Computed values

HSE06 run on Tl2Mg2(SO4)3 langbeinite finished: computed minimum direct energy gap = 6.39 eV, bandgap calculated with spin–orbit coupling (SOC) = 5.92 eV, mass per unit volume = 4.82 g/cc, formation energy with respect to competing phases = -26 meV/atom
r2SCAN+U run on Ti2Ta6O11 (No. 164) finished: mass per unit volume = 9.72 g/cc, formation energy with respect to competing phases = 86 meV/atom, density of states at the Fermi level = 0.14 per eV per atom
r2SCAN run on NaCaI3 (Fddd) finished: modulus of elasticity in shear = 7 GPa, Young's modulus = 18 GPa
r2SCAN run on Rb6SnI8 (R-3) finished: clamped-ion permittivity ε∞ computed with the r2SCAN functional = 3.26
r2SCAN run on Co4Sn3Sb6S3 (No. 148) finished: cell volume per atom = 21.3 Å³ per atom
r2SCAN run on CoNiPtSi6 (No. 44), (015) surface plane, spin polarization neglected finished: specific surface energy = 1.28 J m-2
r2SCAN run on BaAl4SnTe8 (No. 5) finished: magnetization M = 0.00 μ_B/atom
r2SCAN run on Sc2SiBSe (No. 187) finished: formation energy with respect to competing phases = 48 meV/atom, density of states at the Fermi level = 0.33 per eV per atom
Boltzmann equation in PET-MAD, on a structure that the potential relaxed and DFT didn't run on MgZnO2 (P3m1), temperature: 300, grain: 20 finished: coherence fraction κC/κL at 300 K (MLIP, BTE) = 0.25 %, fractional four-phonon scattering rate Γ4/Γ_tot of heat-carrying phonons at 300 K from the Boltzmann transport equation (BTE) using an ML interatomic potential = 6.8 %, phonon MFP at 50% of cumulative κL at 300 K from the Boltzmann transport equation with an MLIP = 72.5 nm, κ_lat (a axis, 300 K, MLIP-BTE) = 49.21 W/m·K, lattice contribution to the thermal conductivity along b at 300 K (Boltzmann transport, ML interatomic potential) = 49.21 W/m·K, c-axis lattice thermal conductivity at 300 K from the Boltzmann transport equation with a machine-learned potential = 37.83 W/m·K
r2SCAN run on Pd2CuZn2Ga (No. 26) finished: bulk modulus K = 151 GPa
r2SCAN run on Sc2BeC2 (No. 139) finished: E_f = -0.50 eV atom⁻¹
r2SCAN run on YSc2Al9 (No. 65) finished: phonon-limited resistivity at 300 K along the most conductive direction (r2SCAN, with any spin-orbit correction) = 7.04 μΩ·cm
HSE06+D3 run on BiSiTe3 (No. 148) finished: computed minimum direct energy gap = 1.07 eV, mass per unit volume = 6.63 g/cc, formation energy with respect to competing phases = -39 meV/atom; vs expt.: band gap 0.25 eV (infrared absorption edge)
PBEsol run on FeSb2 (iron diantimonide) (No. 58), (110) surface plane, spin polarization neglected finished: specific surface energy = 1.22 J m-2
PBEsol, with HSE06's band energies run on CsPrMgCd2S5 (No. 156), carriers: electrons finished: μn from full matrix elements, maximum over axes = 140 cm²/Vs, in-plane (basal) mobility of electrons in a uniaxial crystal = 140 cm²/Vs, mobility of electrons along the unique axis c of a uniaxial crystal = 92 cm²/Vs, weighted electron mobility μ(m*_DOS/me)^(3/2) = 18 cm²/Vs, electron transport lifetime τtr = 20 fs, magnitude of the thermoelectric power α for electron doping of 10¹⁸ cm⁻³ within that model = 290 μV/K
r2SCAN+rVV10 run on BaIn2O4 (No. 14) finished: computed band gap = 1.85 eV; vs expt.: band gap 2.8 eV (monoclinic, powder, diffuse reflectance)